DFT results

3C-SiC by HSE06 hybrid DFT => calculated max. energy gap near EF 2.255 eV, calculated energy gap between occupied and unoccupied states 2.255 eV [experiment: band gap 2.4 eV (beta)]
TiV2MoO10 in P4mm, Cl substituting for O (next to 1 V), 10% Cl by PBEsol+U (remark: doubtful) => calculated max. energy gap near EF 1.071 eV
Ga3AlP2As2 in Pmm2, Cd substituting for Ga (site 1 of 3), 16.7% Cd by DFT-LDA => calculated max. energy gap near EF 0.645 eV, calculated energy gap between occupied and unoccupied states 0.000 eV
Mg4 O5 Zn1 in C2/m, neutral oxygen monovacancy (V_O) (next to 6 Mg), periodic cell with 30 atoms by mBJ => calculated max. energy gap near EF 3.730 eV, calculated energy gap between occupied and unoccupied states 3.730 eV
α-cristobalite-like CO₂ in P4₁2₁2 by HSE06@PBE => calculated max. energy gap near EF 9.067 eV, calculated energy gap between occupied and unoccupied states 9.067 eV
rutile-type SiO₂, neutral silicon monovacancy (V_Si), biaxially strained by +1.5% in the (001) plane, cell of 24 atoms by DFT (PBE) (remark: doubtful: the moment doesn't fit the electron count, so bands are partly filled on this k-mesh) => calculated max. energy gap near EF 5.288 eV, calculated energy gap between occupied and unoccupied states 0.000 eV [experiment: undoped SiO2 (P42/mnm): optical gap 8.75 eV (single crystal, 290 K, optical absorption threshold)]
Ge3Si3P4As2, S substituting for As (next to 2 Ge and 1 Si) in a sheet, 25% S by DFT (PBEsol) => calculated max. energy gap near EF 1.266 eV, calculated energy gap between occupied and unoccupied states 0.000 eV
Ba3 Hf2 O9 Sn1 in P3̄m1, neutral tin antisite on the hafnium site (Sn_Hf), periodic cell with 30 atoms by DFT (PBE) => calculated max. energy gap near EF 2.633 eV, calculated energy gap between occupied and unoccupied states 2.633 eV
C6 Si5 Sn1 in P3m1, neutral native carbon interstitial (Cᵢ), periodic cell with 36 atoms by r2SCAN0 => calculated max. energy gap near EF 2.351 eV, calculated energy gap between occupied and unoccupied states 2.351 eV, total magnetization of the cell 2 Bohr magnetons, highest spin moment of any atom 0.421 Bohr magnetons
SiS2-type BeCl₂, selenium dopant on a chlorine site (Se_Cl), 5% Se-doped by HSE06@PBE => calculated max. energy gap near EF 4.330 eV, calculated energy gap between occupied and unoccupied states 2.292 eV, total magnetization of the cell 1 Bohr magnetons, highest spin moment of any atom 0.370 Bohr magnetons
Ga7Te10 in R32, neutral Te vacancy (site 1 of 5), 34-atom cell by HSE06 hybrid DFT => calculated max. energy gap near EF 1.277 eV, calculated energy gap between occupied and unoccupied states 1.277 eV
CdCl2-type NiCl₂, selenium dopant on a chlorine site (Se_Cl), -4.5% equibiaxial strain parallel to (0001), Se doping level 12.5% by r2SCAN meta-GGA => calculated max. energy gap near EF 0.587 eV, calculated energy gap between occupied and unoccupied states 0.000 eV [experiment: undoped NiCl2 (R-3m): band gap 4.7 eV (single crystal, 100 K, photoconductivity)]
Hf3TiO8 in P-43m, Ta substituting for Ti, 1 in 4 by DFT (PBE) => calculated max. energy gap near EF 3.487 eV, calculated energy gap between occupied and unoccupied states 0.000 eV
Ge1 Si3 in P1, phosphorus dopant on a germanium site (P_Ge) (site 1 of 3), on 1 of 6 sublattice sites by r2SCAN meta-GGA => calculated max. energy gap near EF 0.708 eV, calculated energy gap between occupied and unoccupied states 0.000 eV
Ca3 F8 Sr1 in Pm3̄m by DFT (PBEsol) => calculated max. energy gap near EF 7.035 eV, calculated energy gap between occupied and unoccupied states 7.035 eV
Hf1 O8 Ti1 Zr2 in I4̄2m by HSE06 hybrid DFT => calculated max. energy gap near EF 5.006 eV, calculated energy gap between occupied and unoccupied states 5.006 eV